Calculated properties

[LDA] alpha-caesium chloride, +1.5% biaxial strain parallel to (001), zero out-of-plane strain: low-frequency dielectric constant = 7.8; vs lab value: unstrained CsCl (Pm-3m): static permittivity 7.2 (table mostly at 300 K)
[PBEsol] pyrite-type HAlO2, initial structure: P213 (remark: doubtful): low-frequency dielectric constant = 29.2
[PBEsol] pyrite-type magnesium ditelluride, (111)-plane biaxial strain: -1.5% (remark: doubtful): low-frequency dielectric constant = 14.7
[PBE] CaZn3S4 (#38): low-frequency dielectric constant = 9.0
[PBEsol] MgZnO2 (Pm), +2.25% shear strain between [001] and [010]: low-frequency dielectric constant = 7.6
[PBE] TiSi2C3 (#119), (001)-plane biaxial strain: +2% (remark: doubtful): low-frequency dielectric constant = 16.5
[PBEsol] CdZnS2 (#156), -1% axial strain in the [0001] direction: low-frequency dielectric constant = 9.4
[PBE] tetragonal perovskite strontium tin oxide: low-frequency dielectric constant = 21.7; vs lab value: SrSnO3 (Pnma): static permittivity 12 (ceramic)
[PBE] rocksalt calcia (#225), (001)-plane biaxial strain: +1%: low-frequency dielectric constant = 17.4; vs lab value: unstrained CaO (Fm-3m): static permittivity 11.8 (283 K, at 2 MHz)
[r2SCAN] cubic disodium molybdate, +0.5% axial strain in the [001] direction: low-frequency dielectric constant = 6.0; vs lab value: unstrained Na2MoO4 (α, Fd-3m): static permittivity 4.1 (ceramic, at 13.394 GHz, sintered at 660 °C)
[PBE] GeSiO4 (Cmmm), -1% biaxial strain in the (100) plane: low-frequency dielectric constant = 12.7
[PBEsol] wurtzite gallium monophosphide, +1.6% axial strain in the [11-20] direction (remark: doubtful): low-frequency dielectric constant = 12.4; vs lab value: unstrained GaP (zincblende, F-43m): static permittivity 11.1 (298 K)
[r2SCAN] LiNO3 (lithium nitrate) (#167): low-frequency dielectric constant = 6.8
[PBEsol] CsKMgTe2 (#115): low-frequency dielectric constant = 8.5
[r²SCAN+D3(BJ)] anatase (titanium(IV) oxide), (001)-plane biaxial strain: -1%: low-frequency dielectric constant = 38.2; vs lab value: unstrained TiO2 (anatase, I41/amd): static permittivity 31 (298 K, at 1 MHz)
[PBEsol] Pb2ZrTiO6 (lead zirconate titanate 50/50) (#99): low-frequency dielectric constant = 128.5; vs lab value: PbZr0.5Ti0.5O3 (tetragonal perovskite, mainly c-axis oriented, slight rhombohedral content, P4mm): static permittivity 250 (film, along c, 300 K, LCR meter)